BaRh₂Sn in R3̄m, rhombohedral / HSE12s / calculated band-gap energy: 0.00 eV
BeHg₂TeSe₂ in Cmc2₁, orthorhombic / r2SCAN / calculated band-gap energy: 0.72 eV
WSSe in R3m, rhombohedral, at a pressure of 4 GPa / LMBJ / calculated band-gap energy: 0.92 eV [measured: WSSe (R3m): optical gap = 1.84 eV (film, 1 layer, photoluminescence band centre)]
K₄Pd₂S₃O₃ in Cm, monoclinic / r2SCAN+rVV10 / calculated band-gap energy: 0.76 eV
WNbGeSi3 in P4/mmm / vdW-DF-cx / calculated band-gap energy: 0.00 eV
Mg₂ZnN₂ in I4/mmm, tetragonal / AK13 / calculated band-gap energy: 0.94 eV
YHgNS in R3̄m, rhombohedral / HSE06+D3(BJ) / calculated band-gap energy: 0.78 eV
Ca₄SeSF₄ in C2/m, monoclinic / LDA / calculated band-gap energy: 2.91 eV
Pt₂Cu₃Al₃ in P6̄2m, hexagonal, fixed Ni₂Cu₃Al₃ cell / HSE06 / calculated band-gap energy: 0.00 eV
RbCaSbI₆ in P312, trigonal, +1.5% equibiaxial strain in (0001) / HSE06 / calculated band-gap energy: 3.24 eV
KRhS₂ in P3̄m1, trigonal / HSE06 / calculated band-gap energy: 2.29 eV
GeSi2 in P-3m1 / GW (G0W0 from LDA) / calculated band-gap energy: 0.87 eV
HfSiO4 in P4/nbm / SCAN / calculated band-gap energy: 4.32 eV [measured: HfSiO4 (amorphous): band gap = 6.0 eV]
ordered AlP₀.₈As₀.₂ in Imm2, orthorhombic, at a pressure of 8 GPa / r2SCAN / calculated band-gap energy: 1.59 eV
SrAg₂SiSe₄ in I4̄2m, tetragonal / r2SCAN / calculated band-gap energy: 0.47 eV
La₅AuS₈ in I4̄, tetragonal / B1WC / calculated band-gap energy: 1.84 eV
ordered LiScSe₁.₅Te₀.₅ in C2, monoclinic / HSE06 / calculated band-gap energy: 2.85 eV
CaLaRuCu in Amm2, orthorhombic / HSE06 / calculated band-gap energy: 0.00 eV
InS in Pnnm, orthorhombic, +0.5% equibiaxial strain in (100) / HSE06 / calculated band-gap energy: 2.15 eV [measured: unstrained InS (β, orthorhombic, Pnnm): band gap = 2.07 eV (indirect)]
TiTa₃ in P4/mmm, tetragonal / r2SCAN / calculated band-gap energy: 0.00 eV
Ta₂AuMg in P4/mmm, tetragonal, fixed Ta₂AuAl cell / LDA / calculated band-gap energy: 0.00 eV
Cd3ZnTe4 in P-4m2 / GW (G0W0 from PBEsol) / calculated band-gap energy: 1.42 eV
ordered LiNbSe₁.₅S₀.₅ in P3m1, trigonal, -1.5% uniaxial deformation along [112̄0] / r2SCAN / calculated band-gap energy: 0.75 eV
Al₃PAsSb in P3m1, trigonal / LDA / calculated band-gap energy: 0.44 eV
ordered KTlSe₀.₅S₁.₅ in Fmm2, orthorhombic / LDA / calculated band-gap energy: 1.21 eV
VO₂ in Pnnm, orthorhombic, fixed MnO₂ cell / PBEsol+DMFT / calculated band-gap energy: 0.00 eV [measured: unstrained VO2 (P21/c): optical gap = 0.6 eV (threshold of d-d transitions, optical absorption)]
AlGaB₂Sb₃As in Pm, monoclinic / r2SCAN+SOC (remark: doubtful: the gap is so narrow that the bands may be crossed or inverted) / calculated band-gap energy: 0.11 eV
ordered ZnS₀.₄Se₀.₂Te₀.₄ in Cm, monoclinic, (001) biaxial strain, ε∥ = +2%, ε⊥ = 0 / DD-r2SCANH+SOC / calculated band-gap energy: 2.11 eV
CsRb₂At₃ in P3̄m1, trigonal, (0001) biaxial strain, ε∥ = +1%, ε⊥ = 0 / DSH / calculated band-gap energy: 5.47 eV
Be₃MgSeTe₃ in R3m, rhombohedral / DD-RSH-CAM / calculated band-gap energy: 2.75 eV
delafossite AgAlO₂ in R3̄m, rhombohedral, +0.5% equibiaxial strain in (0001) / MVS / calculated band-gap energy: 2.04 eV [measured: unstrained AgAlO2 (3-layer polytype, R-3m): band gap = 3.2 eV (powder, diffuse reflectance)]
YRuGa in P-62m / HISS / calculated band-gap energy: 0.00 eV